Calculated properties

Calculations on KAlSiO4 (space group P31c) with PET-OMat-S (machine-learned potential) yield a cell volume per atom of 15.0 Å^3/atom. Experimentally, it has a volume of 14.32 Å³/atom (diffraction).
Calculations on orthorhombic S8VW3 (space group Imm2) with GFN1-xTB (tight binding) yield a cell volume per atom of 16.5 Å^3/atom.
With DFT-PBEsol, we obtain for orthorhombic As4Cs4GaV (space group I222) (-1.2% biaxial strain parallel to (010)) a cell volume per atom of 34.4 Å^3/atom.
With MACE-MPA-0+D3(BJ) (machine-learned potential), we obtain for tetragonal BaCaO6SnTi (space group I-4) a cell volume per atom of 12.8 Å^3/atom.
Calculations on tetragonal BiKMn (space group P4/nmm) with DFT-PBEsol yield a cell volume per atom of 29.4 Å^3/atom.
With DFT-PBEsol, we obtain for Sb2WO6 (space group Aea2) a cell volume per atom of 13.5 Å^3/atom. In the lab, Sb2WO6 (P-1) shows a volume of 14.04 Å³/atom (295 K, diffraction).
With PBE+D3(BJ), we obtain for monoclinic Ga6S5Se (space group Cm) (+2% biaxial strain parallel to (100)) a cell volume per atom of 22.8 Å^3/atom.
Calculations on tetragonal N2RuW (space group P4/mmm) with DFT-PBE yield a cell volume per atom of 10.2 Å^3/atom.